Computed values

At the r2SCAN meta-GGA level, W incorporated on the vanadium sublattice in Ta6VRu in I4/mmm (1 out of 4) shows a lattice constant a of 4.538 Å, a unit-cell parameter c of 13.10 Å, an avg. dopant–NN distance (8 neighbors) of 2.766 Å and a volumetric strain based on volume per atom of 0.428 %. According to r2SCAN meta-GGA, TaNiGa in F-43m has a lattice constant a of 5.699 Å. According to r2SCAN meta-GGA, C incorporated on the Sb sublattice (site 1 of 2) in B3Sb2As in P3m1 (12.5% C-doped) has a lattice constant a of 3.528 Å, a unit-cell parameter c of 8.634 Å, an avg. dopant–NN distance (4 neighbors) of 1.730 Å and a volumetric strain based on volume per atom of -7.142 %. At the r2SCAN meta-GGA level, inverse spinel nickel manganite in Imma shows a lattice constant a of 5.804 Å, a length of lattice vector b of 5.922 Å and a unit-cell parameter c of 8.430 Å. According to rev-vdW-DF2, Mg2Al2Te2Se3 in C2/m has a lattice constant a of 6.918 Å, a length of lattice vector b of 4.017 Å, a unit-cell parameter c of 16.68 Å, a density of 4.262 g/cm3, an average nearest-neighbor distance of 2.612 Å and a mean separation ⟨d⟩ between aluminum and its 4 closest neighbors of 2.528 Å. At the r2SCAN meta-GGA level, Ca2Zn7Ga in P-4m2 (remark: doubtful: the k-mesh, or the interpolation on it, may be too coarse) shows a lattice constant a of 4.220 Å and a unit-cell parameter c of 10.45 Å. At the r2SCAN meta-GGA level, CeNiB4 in I4/mmm shows a lattice constant a of 7.599 Å and a unit-cell parameter c of 8.573 Å. Experimentally, it has a = 7.626, c = 8.6 Å (298 K). At the r2SCAN meta-GGA level, As incorporated on the vanadium sublattice in α-vanadium(V) oxide in Pmmn (25% As-doped) shows a lattice constant a of 3.551 Å, a length of lattice vector b of 11.17 Å, a unit-cell parameter c of 4.543 Å, an avg. dopant–NN distance (5 neighbors) of 1.804 Å and a volumetric strain based on volume per atom of 1.060 %. According to r2SCAN meta-GGA, Ca3AuAl3Ge2 in P31m has a lattice constant a of 6.996 Å and a unit-cell parameter c of 4.380 Å. At the r2SCAN meta-GGA level, Sn incorporated on the As sublattice (next to 3 Ga and 1 In) in ordered In0.25Ga0.75As0.75Sb0.25 in P3m1 (1 out of 12) shows a lattice constant a of 4.167 Å, a unit-cell parameter c of 13.86 Å, an avg. dopant–NN distance (4 neighbors) of 2.630 Å and a volumetric strain based on volume per atom of 1.128 %. At the DFT (PBEsol) level, Ru incorporated on the Co sublattice (8-fold site) in Sc3TaCo4 in P4/mmm (1 out of 16) shows a lattice constant a of 3.074 Å, a unit-cell parameter c of 12.38 Å, an avg. dopant–NN distance (8 neighbors) of 2.682 Å and a volumetric strain based on volume per atom of 0.430 %. At the r2SCAN meta-GGA level, Hf incorporated on the Nb sublattice in KNaLaNbO5 in P4/nmm (1 out of 4) shows a lattice constant a of 5.795 Å, a unit-cell parameter c of 8.369 Å, an avg. dopant–NN distance (5 neighbors) of 2.023 Å and a volumetric strain based on volume per atom of 1.137 %. At the r2SCAN meta-GGA level, ZrNi2Si3 in C2/m shows a lattice constant a of 5.352 Å, a length of lattice vector b of 5.351 Å and a unit-cell parameter c of 11.98 Å. At the r2SCAN meta-GGA level, Bi substituting for Fe (site 1 of 2) in Fe3O4 in Amm2 (1 in 18) shows a lattice constant a of 9.904 Å, a length of lattice vector b of 2.847 Å, a unit-cell parameter c of 9.877 Å, an avg. dopant–NN distance (6 neighbors) of 2.330 Å and a volumetric strain based on volume per atom of 3.532 %. At the r2SCAN meta-GGA level, Co incorporated on the Cu sublattice (site 1 of 2) in Sr2Cu3O5 in Cmmm (1 out of 12) shows a lattice constant a of 3.930 Å, a length of lattice vector b of 19.28 Å, a unit-cell parameter c of 3.479 Å, an avg. dopant–NN distance (4 neighbors) of 1.933 Å and a volumetric strain based on volume per atom of 0.226 %. According to r2SCAN meta-GGA, vanadium incorporated on the In sublattice (4-fold site) in TlSe-type indium monotelluride (1 out of 16) has a lattice constant a of 8.570 Å, a unit-cell parameter c of 7.168 Å, an avg. dopant–NN distance (4 neighbors) of 2.679 Å and a volumetric strain based on volume per atom of -0.949 %. According to r2SCAN meta-GGA, vanadium incorporated on the Hf sublattice in NaBiHf2O6 in C2/m (1 out of 6) has a lattice constant a of 11.09 Å, a length of lattice vector b of 5.653 Å, a unit-cell parameter c of 5.629 Å, an avg. dopant–NN distance (5 neighbors) of 1.911 Å and a volumetric strain based on volume per atom of -1.478 %. At the r2SCAN meta-GGA level, Si incorporated on the Ge sublattice (site 3 of 3) in Ca2NbPt3Ge4 in C222 (1 out of 12) shows a lattice constant a of 5.903 Å, a length of lattice vector b of 5.907 Å, a unit-cell parameter c of 10.93 Å, an avg. dopant–NN distance (5 neighbors) of 2.523 Å and a volumetric strain based on volume per atom of -0.453 %. According to r2SCAN meta-GGA, Ta3In in P4/mmm has a lattice constant a of 3.432 Å, a unit-cell parameter c of 6.353 Å, a density of 14.60 g/cm3, an average nearest-neighbor distance of 2.868 Å and a mean separation ⟨d⟩ between tantalum and its 9 closest neighbors of 2.894 Å. At the r2SCAN+D3(BJ) level, Hf3S2SeTe3 in P31m shows a lattice constant a of 6.614 Å and a unit-cell parameter c of 6.439 Å. At the r2SCAN meta-GGA level, Mo incorporated on the Hf sublattice (3-fold site) in Hf5Co2Sb in Fmmm (1 out of 20) shows a lattice constant a of 9.982 Å, a length of lattice vector b of 9.577 Å, a unit-cell parameter c of 12.76 Å, an avg. dopant–NN distance (3 neighbors) of 2.572 Å and a volumetric strain based on volume per atom of -1.696 %. At the r2SCAN meta-GGA level, Rb2LiCdF6 in Fm-3m shows a lattice constant a of 8.395 Å. According to r2SCAN meta-GGA, Sn incorporated on the Bi sublattice (site 2 of 2) in Pb3Bi2S6 in C2/m (12.5% Sn-doped) has a lattice constant a of 13.55 Å, a length of lattice vector b of 4.088 Å, a unit-cell parameter c of 21.14 Å, an avg. dopant–NN distance (6 neighbors) of 2.777 Å and a volumetric strain based on volume per atom of -0.644 %. At the DFT (PBEsol) level, VCo2Ga in Fm-3m shows a lattice constant a of 5.684 Å. In experiments on VCo2Ga (Fm-3m), a = 5.779 Å.